First-principles data

Mg2Au4AgAl (space group R-3m)
functional: GGA-PBEsol
formation enthalpy: -0.45 eV per atom

NbSbZr(1 0 0) (space group Pnma, orthorhombic), film thickness 7.3 Å
functional: GGA-PBEsol
WF: 3.08 eV

SbSc5Te4 (space group I4/m, tetragonal), sulfur-for-tellurium substitution, 1 of 12 replaced
functional: BEEF-vdW
DOS within ~0.4 eV of EF: 0.681 states/eV per atom

Mo3S4Te4W (space group Pmm2, orthorhombic)
functional: HSE
theoretical widest band gap in the vicinity of the Fermi level: 1.143 eV
theoretical electronic gap between occupied and empty levels: 1.143 eV

FInS4Sb2, arsenic-for-antimony substitution (5-fold site) in a sheet, 1 of 8 replaced
functional: HSE
remark: doubtful
valence band maximum below the vacuum level: 6.44 eV

Br2CY2 (space group R-3m, rhombohedral), sheet, layer number N = 1
functional: r2SCAN+D3(BJ)-ATM
conduction-band effective mass: 0.37 m₀

B3N6NaPb3Sr (space group R-3m, rhombohedral)
functional: HSE
remark: doubtful: the cell and its end members may not have kept one structure
mixing energy relative to NaSr4B3N6 and NaPb4B3N6 in the Im-3m structure: -6.113 meV atom⁻¹

Cu4Pd4Pt (space group I4/mmm, tetragonal)
functional: GGA-PBEsol
DOS within ~0.4 eV of EF: 0.978 states/eV per atom

AgCuNiSn (space group P21/m), (010) surface, 4.3 Å film
functional: vdW-DF2
WF: 4.59 eV

AlCo2Si2 (space group P-3m1, trigonal), silver-for-cobalt substitution, 1 of 12 replaced
functional: MACE-MPA-0 (machine-learned potential)
energy of substitution: 2.47 eV

Sc4InSnC2 (space group P-6m2)
functional: HSE
theoretical Eg: 0.00 eV

GaInO4Zn (space group R3m, rhombohedral), zirconium-for-gallium substitution, 1 of 4 replaced
functional: r²SCAN
a: 3.362 Å
c-axis lattice parameter: 26.09 Å
average distance from the dopant site to its 5 nearest neighbors: 2.029 Å
volume change per atom: 4.411 %

Hf3S10TaZr (space group P3m1, trigonal), niobium-for-hafnium substitution (site 2 of 3), 1 of 9 replaced
functional: HSE06+D3(BJ)
DOS within ~0.4 eV of EF: 0.241 states/eV per atom

NbO7Y3 (space group C222_1, orthorhombic), neutral missing yttrium atom (7-fold site), 44-atom host supercell, chemical potentials taken from the elemental phases
functional: GGA-PBEsol
energy of formation: 13.74 eV

Cd12Hg4PS15 (space group Imm2)
functional: LC-ωPBE
remark: doubtful
maximum spin magnetic moment on a single atom: 0.463 Bohr magnetons

delafossite CoO2Pt
functional: HSE
theoretical Eg: 0.00 eV
measured: band gap = 0 eV (delafossite 3R, metallic, no gap)